{"formula": "La12NiAuIn4", "sg": "P-62m", "xc": "PET-OMat-S (machine-learned potential)", "ΔHf [eV atom⁻¹]": -0.4}
{"formula": "Al4In2P5Sb", "sg": "P3m1", "xc": "PET-OMAD-S (machine-learned potential)", "ΔHf [eV atom⁻¹]": -0.3}
{"formula": "strontium titanium oxide", "sg": "R3m", "xc": "DFT-LDA", "remark": "doubtful", "ΔHf [eV atom⁻¹]": -3.7, "lab value": "SrTiO3 (perovskite, Pm-3m): formation enthalpy -1653 kJ/mol (galvanic cell measurements)"}
{"formula": "Ga3AlP2As2", "sg": "R3m", "xc": "r2SCAN-L", "remark": "doubtful: it includes the strain energy of another functional's geometry", "ΔHf [eV atom⁻¹]": -0.5}
{"formula": "HgZnAs2P2", "sg": "C2", "case": "C2 ordering, 50% unlike pairs", "xc": "WC", "remark": "doubtful: it includes the strain energy of another functional's geometry", "ΔHf [eV atom⁻¹]": -0.1}
{"formula": "Mo3C2", "sg": "Cmcm", "xc": "DFT-LDA", "remark": "doubtful: it includes the strain energy of another functional's geometry", "ΔHf [eV atom⁻¹]": -0.1, "lab value": "Mo3C2 (phase not stated): formation enthalpy -64 kJ/mol"}
{"formula": "ZnCuRhMg", "sg": "Pmmm", "xc": "TPSS", "remark": "doubtful: it includes the strain energy of another functional's geometry", "ΔHf [eV atom⁻¹]": -0.3}
{"formula": "In3B2P5", "sg": "P4/mmm", "xc": "PET-OMat-S (machine-learned potential)", "ΔHf [eV atom⁻¹]": 0.5}
{"formula": "ordered Si0.5Ge0.375Sn0.125", "sg": "Cmm2", "xc": "DFT (r2SCAN)", "ΔHf [eV atom⁻¹]": 0.1}
{"formula": "Cs2VI5Br", "sg": "I4mm", "xc": "hybrid DFT (HSE06)", "ΔHf [eV atom⁻¹]": -1.2}
{"formula": "Ag4Zn2TiGeTe8", "sg": "C2", "xc": "DFT (r2SCAN)", "ΔHf [eV atom⁻¹]": -0.3}
{"formula": "VMgCl6", "sg": "R-3", "xc": "GAM", "remark": "doubtful: it includes the strain energy of another functional's geometry", "ΔHf [eV atom⁻¹]": -1.2}
{"formula": "SnScH5", "sg": "Immm", "xc": "PET-MAD-S 1.6 (machine-learned potential)", "ΔHf [eV atom⁻¹]": 0.1}
{"formula": "NbGa4Se8", "sg": "C2/m", "xc": "N12", "remark": "doubtful: it includes the strain energy of another functional's geometry", "ΔHf [eV atom⁻¹]": -0.5}
{"formula": "CrPd12Zn3", "sg": "P4/mmm", "xc": "hybrid DFT (HSE06)", "remark": "doubtful: it includes the strain energy of another functional's geometry", "ΔHf [eV atom⁻¹]": -0.4}
{"formula": "ordered Ga0.5Al0.5Sb", "sg": "P63mc", "xc": "DFT-LDA", "remark": "doubtful: it includes the strain energy of another functional's geometry", "ΔHf [eV atom⁻¹]": 0.1}
{"formula": "SnTl2SeTe", "sg": "P21/m", "xc": "BLYP", "remark": "doubtful: it includes the strain energy of another functional's geometry", "ΔHf [eV atom⁻¹]": -0.4}
{"formula": "C6Cl4BrNO", "sg": "P21", "xc": "r2SCAN+D3(BJ)", "ΔHf [eV atom⁻¹]": 0.0}
{"formula": "GaAgSTe", "sg": "R3m", "xc": "r2SCAN+D3(BJ)", "ΔHf [eV atom⁻¹]": -0.2}
{"formula": "Lu4Te3S4", "sg": "C2/m", "xc": "OFR2", "remark": "doubtful: it includes the strain energy of another functional's geometry", "ΔHf [eV atom⁻¹]": -1.8}
{"formula": "PtZrHfS6", "sg": "P3m1", "xc": "DFT (r2SCAN)", "remark": "doubtful: it includes the strain energy of another functional's geometry", "ΔHf [eV atom⁻¹]": -1.4}
{"formula": "TlFe2S2", "sg": "I4/mmm", "xc": "AM05", "ΔHf [eV atom⁻¹]": -0.5}
{"formula": "InZnCsCl6", "sg": "P312", "xc": "DFT-LDA", "remark": "doubtful: it includes the strain energy of another functional's geometry", "ΔHf [eV atom⁻¹]": -1.5}
{"formula": "MgLi2SiS4", "sg": "Aem2", "xc": "DFT (r2SCAN)", "ΔHf [eV atom⁻¹]": -1.2}